Q: What does HSE06+D3(BJ) give for indium monotelluride (C2/m)?
A: The calculated bandgap energy is 0.79 eV.
In experiments on InTe (I4/mcm), the band gap is 0.22 eV (polycrystal, optical absorption).

Task: estimate the DFT-LDA result for ZrTi2Ag (P4/mmm).
Answer: mean atomic volume 17.4 Å³/atom

Q: What does DFT (PBEsol) give for AgTaSe3 (Cmcm)?
A: The mean atomic volume is 20.5 Å³/atom.

Q: What does rSCAN give for ScGa2AlN4 (P-4m2) ((110)-plane biaxial strain: -3%)?
A: The calculated bandgap energy is 2.82 eV.

Task: estimate the HSE06 hybrid DFT result for MgZn3Se3Te (Amm2) ((001)-plane biaxial strain: +1.5%).
Answer: calculated bandgap energy 2.18 eV

Task: estimate the r2SCAN-L result for Sn2HfGeP4 (Cm).
Answer: formation energy from the elements -0.11 eV/atom

Q: What does DFT-LDA give for In2Ga2Sb3As (P3m1)?
A: The mean atomic volume is 29.3 Å³/atom.

Q: What does DFT (PBEsol) give for Al2Si2O7 (C2/m) (keeping the Sc2Si2O7 lattice)?
A: The calculated smallest valence-to-conduction band gap at the same k-point is 3.725 eV.